When a sheet of ZrTaSn2Se8 in P2/m (1 layer) is calculated with HSE12 (remark: doubtful), the electron work function is 5.47 eV.
When orthorhombic Ta$_3$Pt$_5$ in #65 is calculated with DFT-r2SCAN, the volume per atom is 15.9 Å³/atom.
We ran mBEEF on barium at the magnesium position in rhombohedral MgVI$_4$ in #166 (1 of 4 replaced) (remark: doubtful: it includes the strain energy of another functional's geometry) and found that its energy of substitution is -1.40 eV.
When a neutral gallium vacancy defect (8-fold site) in tetragonal BaGa$_3$Al$_4$ in #123 (32-atom supercell) is calculated with DFT-PBEsol (remark: doubtful), the mean density of states in a window of roughly ±0.4 eV centred on E$_F$ is 0.258 states/eV per atom.
When orthorhombic Ca$_2$CdAs$_2$ in #36 is calculated with DFT-HSE06, the calculated largest E$_g$ near the Fermi energy is 1.583 eV and the calculated energy of the lowest unoccupied state relative to the highest occupied state is 1.583 eV. Experimentally, it has a band gap of 1.0 eV (UV/vis absorption).
We ran DFT-HSE06 on cubic Ba$_2$CaRuO$_6$ in #225 (remark: not the ground state) and found that its calculated electronic band gap is 0.00 eV.
We ran DFT (LDA) on the rhombohedral TiMo$_4$(0001) surface in #166 (9.1 Å thin film) and found that its mean density of states in a window of roughly ±0.2 eV centred on E$_F$ is 0.803 states/eV per atom.
We ran DFT (LDA) on hexagonal Nb$_2$CuAl$_3$ in #194 and found that its mean density of states in a window of roughly ±0.4 eV centred on E$_F$ is 0.380 states/eV per atom.